First-principles data

CdSc2Se4 (cadmium scandium selenide), nanosheet, parallel-stacked bilayer with Se directly above non-interfacial Se / PBE+D3(BJ) / ionization potential 5.43 eV
TiSSe, nanosheet, parallel-stacked bilayer, Se on top of Ti / DFT (LDA) / density of states within about 0.2 eV of the Fermi level 0.264 states/eV per atom
TaNbCN (Pmm2), 2 + 2 superlattice / LAK / density of states within about 0.4 eV of the Fermi level 0.475 states/eV per atom
Pd-Au compound PdAu (P-6m2, No. 187) / PET-OMat-S (machine-learned potential) / energy of formation -0.06 eV per atom
MgZnCd2Te4 (magnesium zinc cadmium telluride) (P-4m2, No. 115), superlattice period 1 + 1 / DFT-PBEsol / mean electron mass 0.09 electron masses
InBAl2Sb2AsP (Pmm2, No. 25), superlattice period 1 + 1 / MACE-MPA-0 (machine-learned potential) / volume 24.2 Å³ per atom
Ti3AlC (titanium aluminum carbide) (Pm-3m, No. 221) / PET-OMAD-S (machine-learned potential) / energy of formation -0.64 eV per atom
ZnCdTe2 (P-4m2) / GLLB-SC / calculated band gap 1.61 eV
HfGeO4 (Cmmm) / DFT-PBEsol / volume 10.9 Å³ per atom [observed: HfGeO4 (I41/a): volume 10.34 Å³/atom (diffraction)]
Ti-Co-Cu compound Ti2CoCu (P4/nmm, No. 129) / DFT-PBE / energy of formation -0.14 eV per atom
NiPdGe2 (nickel palladium germanide) (P21/m, No. 11), superlattice period 1 + 1 / DFT-PBE / density 8.479 g/cm³ / mean distance to the nearest neighbour 2.422 Å / lattice constant a 5.653 Å / lattice constant b 3.521 Å / lattice constant c 6.108 Å / β of the conventional cell 90.33 °
Sn2GeSiO8 (Cmmm) / DFT (r2SCAN) / mean electron mass 0.26 electron masses